Simulation summary

| Formula | Symmetry | Theory | Volume [Å3/atom] | measured |
|---|---|---|---|---|
| Ac2OS2 | P21/c | r²SCAN | 25.2 | - |
| trichlorosulfonium hexachloroantimonate | R-3m | r2SCAN+rVV10 | 26.3 | - |
| Ag2ScSn3Se6 | C2/m | r²SCAN | 24.3 | - |
| Pd2Ag5Au4 | P2/m | r²SCAN | 17.3 | - |
| Ca3Ni6Cu2Al | R-3m | r²SCAN | 14.9 | - |
| Rh6Sn4B | P63/mmc | r²SCAN | 17.1 | volume 16.88 Å³/atom (diffraction) |
| NaPaPuS4 | Imma | r2SCAN+rVV10 | 28.1 | - |
| CuZnSi2O6 | C2/c | r2SCAN+U | 11.1 | - |
| Rb2NaGdF6 | Fm-3m | r²SCAN | 17.7 | - |
| ScPaI6 | C2/m | r2SCAN+rVV10 | 40.5 | - |
| C12H9MnO3S | P21/m | r2SCAN+rVV10 | 10.6 | - |
| RbNaCe2S4 | Imma | r2SCAN+rVV10 | 27.3 | - |